| Crystal | Symmetry | System | experimental value | Functional | Remark | Result |
|---|---|---|---|---|---|---|
| BiSbTe₃ | R3m, No. 160 | - | - | GGA-PBE | doubtful: the gap is so narrow that the bands may be crossed or inverted | calculated smallest direct gap 0.071 eV |
| ordered Ga₀.₆₂₅Al₀.₃₇₅S | P3m1, No. 156 | - | - | r²SCAN | - | hole mass (harmonic mean over directions) 0.650 m_e |
| WSTe | P6̄m2, No. 187 | -1.2% (0001) biaxial strain | - | PET-MAD-S 1.6+D3(BJ) (machine-learned potential) | - | lowest optical phonon at the zone centre (negative if imaginary) 26.57 cm⁻¹ |
| KTlCl2 | P-3m1 | - | - | MACE-MPA-0 (machine-learned potential) | - | elastic constant C44 8.97 GPa; Poisson's ratio (Hill average) 0.298; longitudinal speed of sound in a polycrystal 2.622 km/s; transverse speed of sound in a polycrystal 1.407 km/s; elastic Debye temperature 144.2 K |
| SnSSe | P63mc | +1.5% biaxial strain in the (0001) plane | - | PBE0@PBE | - | calculated smallest direct gap 2.286 eV |
| TlGaAl2Sb4 | P-4m2 | - | - | r²SCAN | doubtful: the gap is so narrow that the bands may be inverted | hole mass (harmonic mean over directions) 0.068 m_e |
| Ga₂ScBN₄ | Pm, No. 6 | - | - | revTPSS | - | calculated band gap 2.16 eV |
| niobium vanadium nitride (NbVN₂) | P3m1, No. 156 | -1% uniaxial deformation along [11̄00] | - | vdW-DF-cx | - | mean Fermi velocity 2.668 10⁵ m/s |
| niobium tungsten rhenium selenide (NbW₂ReSe₈) | P3m1, No. 156 | applied [112̄0]–[11̄00] shear of +1.5% | - | PBE+D3(BJ) | - | magnetic moment 0.04 μB per atom |
| Fe₄Co₃Ni intermetallic | Im3̄m, No. 229 | - | - | GGA-PBE | - | lattice constant a 5.684 Å; density 8.300 g/cm³; mean distance to the nearest neighbour 2.461 Å; shortest distance from Fe to its first shell of neighbours 2.461 Å; longest distance from Fe to its first shell of neighbours 2.461 Å |
| tin oxide (SnO₂) | P4₂/nmc, No. 137 | - | SnO2 (rutile, P42/mnm): electronic permittivity 4; SnO2 (tetragonal, P42/mnm): refractive index 1.997 (293 K) | revPBE | doubtful | mean electronic relative permittivity 6.011; long-wavelength refractive index (mean over directions) 2.452 |
| LuYSi₂O₇ | C2, No. 5 | +2.25% uniaxial deformation along [010] | - | MACE-MPA-0 (machine-learned potential) | - | energy relative to the unstrained cell 2.445 meV/atom; uniaxial stress, positive in tension 2.707 GPa |
| MnFe₆Pt intermetallic | P4/mmm, No. 123 | +0.5% uniaxial deformation along [110] | - | GGA-PBEsol | - | lattice constant a 4.044 Å; lattice constant c 5.737 Å; density 10.35 g/cm³; mean distance to the nearest neighbour 2.458 Å; shortest distance from Mn to its first shell of neighbours 2.523 Å; longest distance from Mn to its first shell of neighbours 2.523 Å |
| ordered In₀.₂₅Ga₀.₂₅Al₀.₅Sb | P3m1, No. 156 | - | - | GGA-PBEsol | - | lattice constant a 4.404 Å; lattice constant c 14.50 Å; density 4.948 g/cm³; mean distance to the nearest neighbour 2.685 Å; shortest distance from Sb to its first shell of neighbours 2.652 Å; longest distance from Sb to its first shell of neighbours 2.815 Å |
| cubic NbScPb₂O₆ | Fm3̄m, No. 225 | - | - | MACE-MPA-0 (machine-learned potential) | - | volume 13.9 Å³ per atom |
| HfZr2N3 | C2/m | -3% uniaxial strain along [001] | - | SevenNet-0 (machine-learned potential) | - | volume 12.0 Å³ per atom |
| ordered CuAl₀.₅Ga₀.₅O₂ | Imm2, No. 44 | - | CuAl0.5Ga0.5O2 (alloy, R-3m): band gap 2.84 eV (optical absorption) | GGA-PBEsol | - | calculated band gap 1.46 eV |
| Pt₅Al₃ intermetallic | Pbam, No. 55 | -1.2% (001) biaxial strain | - | GGA-PBEsol | - | longest distance from Pt to its first shell of neighbours 3.177 Å; strain normal to the (001) plane 1.397 % |
| Ni₂SeO | P4/mmm, No. 123 | constrained to the Ni₂SO lattice | - | GGA-PBE | - | density of states within about 0.2 eV of the Fermi level 0.767 states/eV per atom; mean Fermi velocity 5.014 10⁵ m/s; largest spin moment on one atom 0.000 μB |
| tetragonal HfO₂ | - | -3.6% (001) biaxial strain | unstrained HfO2 (phase not stated): smallest direct gap 5.9 eV | HSE06@PBE | - | calculated smallest direct gap 6.442 eV |
| Ba₂SiVS₆ | P3̄m1, No. 164 | - | - | LDA | - | density of states within about 0.2 eV of the Fermi level 0.398 states/eV per atom |
| magnesium zinc oxide (MgZn₅O₆) | P3m1, No. 156 | -2% uniaxial deformation along [11̄00] | - | PET-MAD-S 1.6 (machine-learned potential) | - | energy relative to the unstrained cell 1.851 meV/atom; uniaxial stress, positive in tension -2.396 GPa |
| w-BN | P63mc | - | BN (cubic, F-43m): electronic permittivity 4.5 (300 K); BN (hexagonal layered (hBN), P63/mmc): size of the birefringence 0.9 (single crystal, at 250 nm, optically negative, imaging spectroscopic ellipsometry); BN (phase not stated): refractive index 2.117 (at 589 nm, 4-coordinate polymorph) | GGA-PBEsol | - | lowest optical phonon at the zone centre (negative if imaginary) 468.4 cm⁻¹; mean electronic relative permittivity 4.635; long-wavelength refractive index (mean over directions) 2.153; birefringence (extraordinary less ordinary index) 0.037 |
| antifluorite Rb₂Se | - | - | volume 42.97 Å³/atom (diffraction) | PET-OMAD-S (machine-learned potential) | - | volume 41.9 Å³ per atom |
| C15 Ni₂Sc | - | - | volume 13.84 Å³/atom (diffraction) | PET-MAD-S 1.6 (machine-learned potential) | - | volume 13.4 Å³ per atom |
| indium aluminum sulfide (InAlS₃) | Cm, No. 8 | - | - | GGA-PBEsol | doubtful | electron effective mass 0.18 electron masses |
| thorium oxide (ThO₂) | Fm3̄m, No. 225 | +2% (001) biaxial strain | unstrained ThO2 (Fm-3m): electronic permittivity 4.7 (295 K, infrared ellipsometry); unstrained ThO2 (thorianite, Fm-3m): refractive index 2.2 (at 589 nm) | PBEsol+D3(BJ)-ATM | - | lowest optical phonon at the zone centre (negative if imaginary) 267.0 cm⁻¹; mean electronic relative permittivity 4.903; long-wavelength refractive index (mean over directions) 2.214; birefringence (extraordinary less ordinary index) -0.036 |
| α-GaPO4 | P3121 | - | band gap 7.1 eV | rSCAN | - | calculated smallest direct gap 5.639 eV |
| lead niobium oxide (PbNbO₃) | Pm3̄m, No. 221 | -3.6% (001) biaxial strain | - | PET-OMAD-S (machine-learned potential) | - | energy relative to the unstrained cell 44.27 meV/atom; mean in-plane stress, positive in tension -16.19 GPa |
| Ru5Rh | P-3m1 | - | - | GGA-PBE | - | density 12.17 g/cm³; mean distance to the nearest neighbour 2.650 Å; lattice constant a 2.725 Å; lattice constant c 25.82 Å; mean distance from the Rh site to its 12 nearest neighbours 2.713 Å |
| ordered InP₀.₅Sb₀.₅ | P3m1, No. 156 | +0.5% uniaxial deformation along [0001] | - | LDA | - | volume 29.2 Å³ per atom |
| ordered Zr₀.₅Ti₀.₅PdSn | P4̄m2, No. 115 | at 4 GPa | - | GGA-PBEsol | without LO-TO splitting | highest zone-center phonon 241 cm⁻¹ |